formula & space group & case & functional & remark & result & lab value \\
\hline
Cs₂Se₃ & Cmc2₁, #36 & (100) slab, 4.1 Å thick film & PBEsol & doubtful: it includes the strain energy of another functional's geometry & γ_surf 0.2 J/m2 & - \\
SnSiS4 & P-4m2 & neutral S vacancy (next to 2 Sn), 24-atom cell, from the pure elements & PET-OMat-S (machine-learned potential) & doubtful: it includes the strain energy of another functional's geometry & ΔEf 0.5 eV & - \\
zinc tin antimonide & I4̄2d, #122 & (110) slab, 8.9 Å thick film & MACE-MPA-0 (machine-learned potential) & - & γ_surf 0.4 J/m2 & - \\
MoW3O12 & Im-3m & - & r²SCAN & - & compression modulus 250 GPa & - \\
ordered Mg₀.₂₅Zn₀.₇₅O & P3m1, #156 & (112̄0) slab, 6.5 Å thick film & PBE+D3(BJ) & - & theoretical min. direct gap 2.023 eV & Mg0.25Zn0.75O (alloy, wurtzite, P63mc): band gap = 3.8 eV (film, 300 K, optical absorption) \\
B27-titanium monoboride & - & (001) slab, 4.5 Å thick film & MACE-MPA-0 (machine-learned potential) & - & γ_surf 3.0 J/m2 & - \\
WMoSe4 & P-6m2 & - & PBE+D3(BJ) & - & cell parameter a 3.280 Å; c-axis lattice parameter 12.76 Å & - \\
Bi3SbSeTe5 & P1 & Pb substituting for Sb, 1 in 4 & r2SCAN+rVV10 & - & cell parameter a 4.323 Å; unit-cell parameter b 7.502 Å; c-axis lattice parameter 10.63 Å; average distance from the dopant site to its 6 nearest neighbors 3.184 Å; atomic volume change ΔΩ/Ω0 -0.012 % & - \\